Crystal  Space group  Case  lab value  Theory  Result
ZrCd  P4/mmm, #123  -  -  r2SCAN meta-GGA  shear modulus of elasticity 49 GPa; Young's modulus of elasticity 124 GPa
MnTe  I4/mmm, #139  -  MnTe (P63/mmc): cohesive energy 585 kJ/mol (heats of formation); MnTe (hexagonal, P63/mmc): density 6 g/cm³ (298 K)  r2SCAN+rVV10  theoretical density 5.52 g cm⁻³; cohesive energy 3.46 eV/atom; electronic DOS g(E$_F$) 0.111 per eV per atom
K2AgBi  Cmcm  -  -  HSE06 under pressure (with r2SCAN's cells and pressures)  HSE06 hydrostatic gap deformation potential ∂E$_g$/∂ln V -3.48 eV; HSE06 minimum direct gap deformation potential dE_g^dir/d ln V -3.22 eV
Ca$_3$As$_2$  P$\bar{3}$m1, #164  -  -  r2SCAN+rVV10  E$_f$ -1.36 eV/atom
SmFeN$_2$  P3$_1$21, #152  -  -  r2SCAN meta-GGA  E$_f$ -1.00 eV/atom
RbKCu$_2$F$_6$  P4/mcc, #124  -  -  r2SCAN meta-GGA  magnetic moment 0.00 μB per atom
LaMn6GaGe5  Cm  -  -  r2SCAN meta-GGA  E$_f$ -0.22 eV/atom
BaCrFeAs$_2$  I$\bar{4}$m2, #119  -  -  DFT (PBE)  magnetic moment 0.00 μB per atom
KNaBe$_2$F$_6$  P2$_1$, #4  -  -  r2SCAN meta-GGA  magnetic moment 0.00 μB per atom
TiCrB$_4$  Pbam, #55  -  -  r2SCAN meta-GGA  magnetic moment 0.00 μB per atom
Mn(OH)F2  Imm2  -  -  r2SCAN+U+rVV10  theoretical density 3.70 g cm⁻³; energy relative to competing phases 59 meV atom⁻¹
NaBaAlH$_6$  F$\bar{4}$3m, #216  -  -  HSE06 hybrid DFT  theoretical minimum direct energy gap 4.28 eV
Ca2RhH5  P4/nmm  -  -  evGW0  theoretical E$_g$ 1.44 eV
ZnCo$_4$O$_5$  P$\bar{4}$m2, #115  -  -  r2SCAN+U  maximum local magnetic moment 2.45 μB; spontaneous magnetization 0.00 T; lowest energy among non-FM spin configurations, referenced to FM -81 meV per magnetic atom
Cs3NiCl5  P21/m  -  -  r2SCAN+U  maximum local magnetic moment 1.67 μB; spontaneous magnetization 0.00 T; lowest energy among non-FM spin configurations, referenced to FM -5 meV per magnetic atom
VI$_2$Br  Cmcm, #63  -  -  r2SCAN+rVV10  theoretical density 4.87 g cm⁻³; energy relative to competing phases 19 meV atom⁻¹; cohesive energy 3.17 eV/atom; electronic DOS g(E$_F$) 0.25 per eV per atom
Hg$_3$(AsO$_4$)I  P2$_1$/m, #11  -  -  HSE06+D3  theoretical minimum direct energy gap 2.86 eV; theoretical density 7.44 g cm⁻³; energy relative to competing phases 61 meV atom⁻¹
Na$_2$Pd(SeO$_4$)$_2$  P$\bar{1}$, #2  -  -  r2SCAN meta-GGA  theoretical density 3.76 g cm⁻³; energy relative to competing phases 11 meV atom⁻¹; cohesive energy 3.70 eV/atom
CuS$_8$  P2$_1$2$_1$2, #18  -  -  DFT (PBE)  atomic volume 30.2 Å³/atom
NiSe2I2Br4  P-1  -  -  r2SCAN+rVV10  theoretical density 4.55 g cm⁻³; energy relative to competing phases 103 meV atom⁻¹; cohesive energy 2.30 eV/atom
K$_4$Na$_2$Al$_2$H$_{11}$  P4mm, #99  -  -  evGW0 from r2SCAN  minimum direct band gap (evGW0) 3.27 eV
β-BiI  C2/m, #12  -  band gap 0.09 eV (ARPES)  HSE06 hybrid DFT  theoretical minimum direct energy gap 1.24 eV
CaBeF$_4$  I4$_1$/a, #88  -  -  G0W0@r2SCAN  theoretical minimum direct gap minus fundamental gap from G0W0, excluding exciton binding 0.00 eV
TiVMo2O6  R3  -  -  r2SCAN+U+rVV10  atomic volume 11.1 Å³/atom
LaMnNiSi2  I-4m2  -  -  r2SCAN meta-GGA  magnetic moment 0.80 μB per atom
BiCdO$_2$F  P$\bar{1}$, #2  -  -  r2SCAN meta-GGA  theoretical E$_g$ 2.89 eV
Pb$_2$YRuO$_6$  C2/m, #12  -  -  r2SCAN meta-GGA  E$_f$ -1.87 eV/atom
Ag$_3$Sb  Cmcm, #63  -  Ag3Sb (Pmm2): volume 18.93 Å³/atom (diffraction)  DFT (PBEsol)  atomic volume 19.2 Å³/atom
La$_3$Co$_{11}$Si$_4$  P$\bar{6}$2m, #189  -  -  DFT (PBE)  maximum local magnetic moment 1.59 μB; spontaneous magnetization 0.32 T; modulus of the electron spin polarization P(E$_F$) 53 %; lowest energy among non-FM spin configurations, referenced to FM 15 meV per magnetic atom
HoNbRu$_4$Ge$_2$  I4$_1$/amd, #141  spin polarisation off  -  DFT (PBE)  atomic volume 15.6 Å³/atom
CsThCl$_5$  Pnma, #62  -  -  r2SCAN+rVV10  atomic volume 35.8 Å³/atom
SrMg5N4  P-3m1  -  -  r2SCAN meta-GGA  magnetic moment 0.00 μB per atom